DFT results

| formula | symmetry | case | theory | formation energy from the elements [eV/atom] | lab value |
|---|---|---|---|---|---|
| CePtP | P63/mmc | - | r2SCAN | -1.51 | - |
| HgBi₂Na₄O₈ | P2 | - | r2SCAN | -1.27 | - |
| V₂O₅ (divanadium pentoxide) | Cc | nonmagnetic calculation | r2SCAN | -2.43 | V2O5 (Pmmn): formation enthalpy -1551 kJ/mol, or -2.296 eV/atom (powder, 298 K, standard enthalpy quoted from the CRC Handbook) |
| GaP (gallium monophosphide) | P6₄22 | - | r2SCAN | -0.27 | GaP (F-43m): formation enthalpy -24 kcal/mol (298 K) |
| CaCoSi | P4/nmm | - | r2SCAN | -0.48 | - |
| ThGeO4 | I41/a | - | HSE06 | -2.88 | - |
| GaCoSr₂O₅ | Cc | - | r2SCAN | -2.35 | - |
| 6H-Ta₂SrBa₃O₉ | - | - | r2SCAN | -3.27 | - |